Computed values

| Crystal | Symmetry | Case | Functional | Remark | Result | experiment |
|---|---|---|---|---|---|---|
| Cd₃Be₂SSe₄ | R3m | - | SevenNet-l3i5 (machine-learned potential) | - | elastic constant C44 12.77 GPa; Poisson's ratio (Hill average) 0.359; longitudinal speed of sound in a polycrystal 3.747 km/s; transverse speed of sound in a polycrystal 1.756 km/s; elastic Debye temperature 203.9 K | - |
| Hf₂InB₂ | Cmmm | - | PBEsol | without LO-TO splitting | highest zone-center phonon frequency 948 cm-1 | - |
| palladium | - | (111) biaxial strain, ε = +1.5% | PBEsol | - | phonon-limited resistivity at 300 K 8 μΩ cm | unstrained Pd (Fm-3m): resistivity 10.8 μΩ cm (bulk value) |
| WPt | Pmma | - | HISS | - | transverse speed of sound in a polycrystal 2.988 km/s; elastic Debye temperature 401.9 K | - |
| Hf₂Ge₂SeS | P4mm | - | r2SCAN+SOC | - | volume 18 Å³/atom | - |
| 6H-silicon carbide | - | (10-10) biaxial strain, ε = +0.5% | PBEsol | without LO-TO splitting | highest zone-center phonon frequency 923 cm-1 | unstrained SiC (3-layer polytype, F-43m): highest zone-centre phonon 795 cm⁻¹ (Raman) |
| AgRhGeS₄ | Imma | at the lattice parameters of AgRhSnS₄ | TASK | - | calculated band gap 1.1 eV | - |
| In3GaP3Sb | Pmm2 | - | PBEsol | - | shear modulus (Hill average) 30.72 GPa; Young's modulus (Hill average) 78.96 GPa; Poisson's ratio (Hill average) 0.285; Vickers hardness (empirical estimate) 4.639 GPa; longitudinal speed of sound in a polycrystal 4.504 km/s; transverse speed of sound in a polycrystal 2.470 km/s | - |
| Mo₄AlSiN₂ | P-6m2 | - | v2-sregTM | - | density of states within about 0.2 eV of the Fermi level 0.871 states/eV per atom | - |
| La₃As₂S | Immm | - | LDA | - | density of states within about 0.2 eV of the Fermi level 0.318 states/eV per atom | - |
| ZnPbP₂ | I-42d | - | PBEsol | without LO-TO splitting | highest zone-center phonon frequency 334 cm-1 | - |
| CaRuO4 | I41/a | -0.5% biaxial strain in the (001) plane | MACE-MPA-0 (machine-learned potential) | without LO-TO splitting | highest zone-center phonon frequency 763 cm-1 | - |
| PdAuAgIn₂ | P3m1 | at the lattice parameters of NiAuAgIn₂ | r2SCAN | - | mean distance to the nearest neighbour 2.716 Å; mean distance from the Pd site to its 11 nearest neighbours 2.854 Å | - |
| ScIn₆GaN₈ | P3m1 | - | HISS | - | calculated smallest direct gap 1.845 eV | - |
| MgZn2In2O6 | R3m | +2% biaxial strain in the (11-20) plane | HISS | - | calculated smallest direct gap 3.404 eV | - |
| silica | C222₁ | uniaxial strain ε = +3% along [001] | BKS (force field) | - | energy relative to the unstrained cell 3.103 meV/atom; uniaxial stress, positive in tension 2.040 GPa | - |
| Zn₂BN₂Cl | C2/c | - | r2SCAN | - | formation energy -0.7 eV/atom | - |
| ZrCu₂Ni₂Ga | Imm2 | - | HSE06 | - | density of states within about 0.4 eV of the Fermi level 0.436 states/eV per atom; highest zone-centre vibration of the computed cell 358.4 cm⁻¹ | - |
| Mg₂AsH | R-3m | - | r2SCAN | without LO-TO splitting | highest zone-center phonon frequency 727 cm-1 | - |
| ZrTeS₄ | C2/m | - | rVV10 | - | lowest optical phonon at the zone centre (negative if imaginary) 29.89 cm⁻¹ | - |
| MgZn₃Se₃Te | P3m1 | +1% biaxial strain in (11-20), no Poisson relaxation | HSE06 | - | mean distance to the nearest neighbour 2.526 Å; shortest distance from Se to its first shell of neighbours 2.488 Å; longest distance from Se to its first shell of neighbours 2.614 Å | - |
| Fe3Ge | Pm-3m | +1.6% biaxial strain in the (001) plane, other dimensions held | HSE06 | - | density of states within about 0.2 eV of the Fermi level 0.353 states/eV per atom; spin polarisation near the Fermi level -30.50 %; largest spin moment on one atom 3.039 μB; energy relative to the unstrained cell 6.300 meV/atom; mean in-plane stress, positive in tension 4.888 GPa | unstrained Fe3Ge (Pm-3m): ordered moment 2.2 μB (for Fe, magnetization and Mossbauer spectroscopy) |
| AlSiS3 | P-31m | on the lattice of InSiS3 | r2SCAN+D3(BJ) | - | lowest optical phonon at the zone centre (negative if imaginary) 133.6 cm⁻¹ | - |
| HfTi₂NbN₄ | Pmm2 | - | PET-OMat-S (machine-learned potential) | without LO-TO splitting | highest zone-center phonon frequency 704 cm-1 | - |
| Sc4SeTe5 | R-3m | - | r2SCAN+SOC | doubtful: it includes the strain energy of another functional's geometry | formation energy -1.5 eV/atom | - |
| Hf3VC4 | I4/mmm | - | PET-OMat-S (machine-learned potential) | - | lowest optical phonon at the zone centre (negative if imaginary) 124.7 cm⁻¹ | - |
| ilmenite-type sodium manganese trichloride | - | (11-20) biaxial strain, ε = +3% | LDA | - | largest spin moment on one atom 4.612 μB | - |
| calcium oxide | - | - | r2SCAN | without LO-TO splitting | highest zone-center phonon frequency 292 cm-1 | highest zone-centre phonon 295 cm⁻¹ (infrared dielectric response) |
| SnSe | P3m1 | +1.2% biaxial strain in the (0001) plane | rMS-RPBEl | - | density of states within about 0.2 eV of the Fermi level 0.043 states/eV per atom | - |
| I-copper tungsten sulfide | - | - | rVV10 | - | calculated smallest direct gap 1.714 eV | - |
| dititanium carbide | Cmcm | - | OFR2 | - | density of states within about 0.2 eV of the Fermi level 0.510 states/eV per atom | - |
| Ta2NbS6 | Cm | - | r2SCAN+D3(BJ)-ATM+SOC | - | formation energy -1.3 eV/atom | - |